First-principles data

MACE-MPA-0 (machine-learned potential) run on L12 PuAl3, (001)-plane biaxial strain: +3% finished: volume per atom = 20.3 A^3/atom
LDA+U run on KBiZr2O6 (R3) finished: volume per atom = 13.7 A^3/atom
DFT-PBE run on As2 Ni3 P5 Sn1 (#11) finished: volume per atom = 17.3 A^3/atom
DFT-PBEsol run on Pd3Au (Cmmm) finished: volume per atom = 15.1 A^3/atom
rev-vdW-DF2 run on C6 N4 (#14), (010)-plane biaxial strain: -0.8% finished: volume per atom = 14.9 A^3/atom
MACE-MPA-0+D3(BJ) (machine-learned potential) run on Br1 Cl1 I1 Y1 (#2), +0.5% uniaxial deformation along [010] finished: volume per atom = 30.6 A^3/atom
vdW-DF-C09 run on SbGaSeTe2 (R3m) finished: volume per atom = 27.6 A^3/atom
DFT-PBEsol run on fct CoPt finished: volume per atom = 12.9 A^3/atom [measured: volume 13.34 Å³/atom (diffraction)]
DFT-PBEsol run on Br6 Ga1 In1 Mn1 (#149) finished: volume per atom = 30.6 A^3/atom
DFT-r2SCAN run on B2 Cd1 O4 (#87), -3.6% uniaxial deformation along [001] finished: volume per atom = 9.8 A^3/atom
DFT-r2SCAN run on Be1 Cd3 S2 Se2 (#160) finished: volume per atom = 24.2 A^3/atom
r2SCAN+D3(BJ)-ATM run on C6H6N2O2 (#33), under an applied pressure of 2 GPa finished: volume per atom = 8.3 A^3/atom [measured: C6H6N2O2 (Pna21) at ambient pressure: volume 9.22 Å³/atom (100 K, diffraction)]